DFT results

r²SCAN+rVV10 gives orthorhombic PbSi₄C₃Ge₂ (space group Imm2) a density of states within about 0.2 eV of the Fermi energy of 0.134 states/eV per atom. PBEsol gives HfWZr2Si4 (space group Pmm2) a ρ_calc of 8.121 g/cc, an average distance from each atom to its closest neighbor of 2.627 Å, a unit cell dimension a of 3.678 Å, a b-axis lattice constant of 7.521 Å, a c of 4.856 Å and an average nearest-neighbor distance at the 12-coordinate Zr site of 2.934 Å. HSE06 gives HgPb4S3Se2 (space group I4/mmm) an atomic volume of 27.4 Å³/atom. rev-vdW-DF2 predicts that Ge3C2 (space group I-4m2) has an atomic volume of 15.3 Å³/atom. r2SCAN gives tetragonal AuAg₄Zn₄ (space group I4/mmm) an incompressibility of 109 GPa. TM gives trigonal AgCu₈ (space group P3̄1m) (+1% uniaxial strain parallel to [11̄00]) (remark: doubtful: the k-mesh, or the interpolation on it, may be too coarse) a density of states within about 0.2 eV of the Fermi energy of 0.272 states/eV per atom. HSE12 predicts that fluorite-type americium(IV) oxide has a net spin moment of 1.67 μB/atom. PBE0-1/3 gives tetragonal Cd₄SSe₂Te (space group P4̄m2) (+1% uniaxial strain parallel to [001]) a theoretical minimum direct band gap of 2.566 eV. LDA gives Ti4CdSiC2 (space group P-6m2) a density of states within about 0.2 eV of the Fermi energy of 0.455 states/eV per atom. WC predicts that monoclinic manganese trifluoride (space group C2/c) (magnetic ordering: 90° spiral) has a largest on-site spin moment of 3.549 μ_B and an energy difference ΔE with respect to the FM-initialised solution of 79.16 meV per Mn atom. In the lab, MnF3 (monoclinic, C2/c) shows an ordered moment of 4 μB (for Mn, neutron diffraction). PBEsol gives rhombohedral Ga₅N₂PAs₂ (space group R3m) an atomic volume of 17.4 Å³/atom. SG4 predicts that tetragonal carbon diselenide (space group P4₂/mnm) (input structure in space group P42/mnm) (remark: doubtful: it includes the strain energy of another functional's geometry) has an E_form of 0.81 eV/atom. r2SCAN gives Co2NiAl3 (space group P4/mmm) a ρ_calc of 6.248 g/cc, an average distance from each atom to its closest neighbor of 2.451 Å, a unit cell dimension a of 2.828 Å, a c of 8.558 Å and an average nearest-neighbor distance at the 8-coordinate Co site of 2.450 Å. LAK predicts that tetragonal NbRu₅C₄ (space group P4/mmm) has an E_form of 0.78 eV/atom. LAK predicts that monoclinic gallium antimonate (space group P2/c) has an E_form of -1.94 eV/atom. HSE06 predicts that PbFCl-type lanthanum fluoride sulfide has a theoretical band gap Eg of 2.20 eV. When it is measured, the optical gap is 2.8 eV (at an unstated temperature). r2SCAN predicts that monoclinic CuPdCo₂O₄ (space group P2/m) has an E_form of -1.10 eV/atom. r2SCAN gives cubic Hf₂Co₆C (space group Fm3̄m) (spin-restricted) (remark: doubtful: it includes the strain energy of another functional's geometry) an energy relative to the ferromagnetically initialized state of 45.48 meV per Co atom. DD-r²SCANH predicts that cadmium germanium diphosphide chalcopyrite has a strong-absorption edge at α = 10 × 10⁴ cm⁻¹ of 2.474 eV, a reflectance at 589 nm of 33.94 %, a real part of the complex refractive index at 589 nm of 3.784, an extinction coefficient k at 589 nm of 0.166, a real part of the complex refractive index at 193 nm of 1.852 and an extinction coefficient k at 193 nm of 2.593. In experiments on it, the refractive index is 3.15 (chalcopyrite, at 10600 nm). PBEsol gives orthorhombic TiNb₂Mo₉ (space group Immm) (remark: without LO-TO splitting) a highest phonon wavenumber at q = 0 (without LO–TO splitting) of 287 cm-1. HSE06 gives tetragonal Ti₂Ir₃CuSi₄ (space group P4̄m2) (using the Zr₂Ir₃CuSi₄ cell parameters) a density of states within about 0.2 eV of the Fermi energy of 0.365 states/eV per atom. WC gives orthorhombic Ag₂CrSe₂F (space group Pmmn) (moments aligned ferromagnetically) a net spin moment of 0.50 μB/atom. PBEsol gives double perovskite Sr2AlTaO6 (space group Fm-3m) a strong-absorption edge at α = 10 × 10⁴ cm⁻¹ of 4.405 eV, a reflectance at 589 nm of 14.86 %, a real part of the complex refractive index at 589 nm of 2.254, an extinction coefficient k at 589 nm of 0.000, a real part of the complex refractive index at 193 nm of 1.990 and an extinction coefficient k at 193 nm of 0.606. SOGGA gives tetragonal Mg₂ZrCu₄Ge (space group P4/mmm) a density of states within about 0.2 eV of the Fermi energy of 0.387 states/eV per atom.